Benchmark for olivine-type BeAl2O4

Density: lab: 3.7 g/cm³; 3.76 g/cm³ (chrysoberyl, 298 K); 3.73 g/cm³ (chrysoberyl, alexandrite variety); 3.75 g/cm³ (chrysoberyl, natural mineral, spread 0.10) | calculated: DFT (PBE) 3.597 g/cm³; r²SCAN+U 3.71 g/cm³; HSE06 hybrid DFT 3.72 g/cm³; PBE0 3.72 g/cm³; r2SCAN meta-GGA 3.71 g/cm³; r²SCANh 3.74 g/cm³; r²SCAN+rVV10 3.72 g/cm³
Band gap: lab: 9.0 eV (approximate value) | calculated: G₀W₀@r²SCAN, on the r²SCAN structure 9.98 eV; GW (G₀W₀@r²SCAN) 9.98 eV; DFT-LDA 6.66 eV; rVV10 5.97 eV; HSE06, on the r²SCAN structure 8.31 eV; vdW-DF2 6.03 eV; DFT (PBEsol) 6.26 eV; r²SCAN0 9.93 eV; HSE06 hybrid DFT 8.34 eV; r2SCAN meta-GGA 7.35 eV; DD-RSH-CAM, on the r²SCAN structure 10.41 eV; DFT (PBE) 6.11 eV; HSE06+D3 8.65 eV; HSE06@PBE 7.94 eV
Longitudinal speed of sound: lab: 11.011 km/s (olivine, 298 K, Hill average from single-crystal constants, ultrasonic pulse) | calculated: r2SCAN meta-GGA 11.1 km/s
Debye temperature: lab: 1072.1 K (olivine, 298 K, from elastic constants, ultrasonic pulse) | calculated: r2SCAN meta-GGA 1088 K
Poisson's ratio: lab: 0.3 | calculated: BEEF-vdW 0.219; SCAN 0.22; DFT-LDA 0.223; revTPSS 0.221; HSE06 hybrid DFT 0.221; DFT (PBEsol) 0.223; r2SCAN meta-GGA 0.219; DFT (PBE) 0.222; vdW-DF3-opt2 0.219; rVV10 0.223; PBE+D3 0.219; PBE0 0.222; revPBE+D3 0.216; r²SCAN+D4 0.218
Bulk modulus: lab: 242 GPa (olivine, single crystal, 300 K, isothermal, K' fixed at 4, natural sample, high-pressure X-ray diffraction); 240 GPa (single crystal, aggregate average of measured single-crystal elastic constants) | calculated: DFT (PBEsol) 224 GPa; revPBE 204 GPa; vdW-DF2 203 GPa; HSE06 hybrid DFT 238 GPa; DFT-LDA 238 GPa; vdW-DF3-opt2 222 GPa; the RPA on the bulk modulus (on r²SCAN's orbitals) 239 GPa; DFT (PBE) 213 GPa; RPA, on the r²SCAN structure 239 GPa; MS2 234 GPa; r²SCANh 242 GPa; LAK 236 GPa; r2SCAN meta-GGA 236 GPa; PBE0 238 GPa